Simulation summary

tetragonal SnGa2Cr12 (I4/m) was studied in r²SCAN, where its calculated energy band gap equals 0.00 eV.
Within HSE06, orthorhombic IrRuZrSc (Imm2) is found to have a calculated energy band gap of 0.00 eV.
Within HSEsol, trigonal InAuSb (P3m1) is found to have a calculated energy band gap of 0.00 eV.
Within vdW-DF2, monoclinic TaRb2F2Br4 (C2/m) is found to have a calculated energy band gap of 0.00 eV.
Within HSE12s, trigonal SnGa2Au2Sr(11-20) surface (P-3m1) (6.8-Å-thick slab) is found to have a calculated energy band gap of 0.00 eV.
Within r²SCAN+D3(BJ)-ATM, CdI2 (R-3m) is found to have a calculated energy band gap of 2.77 eV. In experiments on CdI2 (phase not stated), the band gap is 3.1 eV (bulk).
monoclinic Sn2Au3Sb (C2/c) was studied in MS-B86bl, where its calculated energy band gap equals 0.00 eV.
Within HISS, V5SeS3 (Cm) is found to have a calculated energy band gap of 0.00 eV.
The (101) facet of tetragonal CoGe2 (cobalt digermanide) (I4/mcm) (7.5-Å-thick slab) was studied in HSE06, where its calculated energy band gap equals 0.00 eV. Measurements on bulk CoGe2 (phase not stated) find a band gap of 0 eV (metallic, no gap).
rhombohedral Y2NO(10-10) surface (R-3m) (9.8-Å-thick slab) was studied in GGA-PBEsol, where its calculated energy band gap equals 0.00 eV.
Within HISS, the (11-20) surface of ZnInPS (R3m) (8.0 Å film) is found to have a calculated energy band gap of 2.95 eV.
Within HSE06, monoclinic Al2CuAuTe4 (C2) is found to have a calculated energy band gap of 1.73 eV.
Within HISS, TiPt5 (Cmmm) is found to have a calculated energy band gap of 0.00 eV.
A sheet of Zr3TiTe8 (R-3m) (3 layers) was studied in r²SCAN+D3(BJ), where its calculated energy band gap equals 0.00 eV.
Within TPSSh, Li4Ba4BiSb3 (I4mm) is found to have a calculated energy band gap of 0.71 eV.
orthorhombic SnAu3Mg2Sr3 (Amm2) was studied in HSE12s, where its calculated energy band gap equals 0.00 eV.
Within N12, tetragonal Cu2Au (I4/mmm) is found to have a calculated energy band gap of 0.00 eV.
Mo4S2Te5Se (Pm) was studied in HSE06, where its calculated energy band gap equals 1.12 eV.
Within GGA-PBEsol, the (100) surface of Pb2HgS3 (C2/m) (6.0 Å film) is found to have a calculated energy band gap of 0.18 eV.
A film with its surfaces parallel to the (0001) planes of Au2Pt3 (≈12-Å-thick layer, film plane {111} in the underlying cubic frame, outermost Pt exchanged for Cu) was studied in r²SCAN, where its calculated energy band gap equals 0.00 eV.
monoclinic HgRbF2Br(010) surface (P21/m) (9.7-Å-thick slab) was studied in LDA, where its calculated energy band gap equals 2.42 eV.
Within HSE06, trigonal In2CuNiPd(11-20) surface (P3m1) (4.3-Å-thick slab) is found to have a calculated energy band gap of 0.00 eV.
Within HISS+SOC, tetragonal Cu2Y2Mg(100) surface (P4/mbm) (7.6-Å-thick slab) is found to have a calculated energy band gap of 0.00 eV.
Within HSE06+D3(BJ), a sheet of HfPtSe2Te2 (Cm) (3 layers) is found to have a calculated energy band gap of 0.34 eV.
trigonal ZnCuAs(0001) surface (P-3m1) (7.2-Å-thick slab) was studied in HSE06, where its calculated energy band gap equals 0.00 eV.
Within r²SCAN+rVV10, the (100) facet of orthorhombic CaFeO3 (calcium ferrate(IV)) (Pnma) (5.3-Å-thick slab) is found to have a calculated energy band gap of 0.78 eV.
A film with its surfaces parallel to the (110) planes of In4ScY3 (roughly 10 Å in thickness, outermost In sites occupied by Zn) was studied in HSE06, where its calculated energy band gap equals 0.00 eV.
Within r²SCAN, the (010) surface of MgZn2S3 (Imm2) (17.4 Å film) is found to have a calculated energy band gap of 3.18 eV.
Within HSE03, the (110) surface of IrCoCuAl (F-43m) (8.2 Å film) is found to have a calculated energy band gap of 0.00 eV.
Within HSE06, cubic SnCu3(111) surface (Pm-3m) (4.4-Å-thick slab) is found to have a calculated energy band gap of 0.00 eV. In the lab, bulk SnCu3 (Cmcm) shows a band gap of 0 eV (metallic, no gap).
Within BLYP, PbCd4SeTe4 (Fmmm) is found to have a calculated energy band gap of 0.00 eV.
Within HSE06, orthorhombic Zn5Co6Hf (Cmmm) is found to have a calculated energy band gap of 0.00 eV.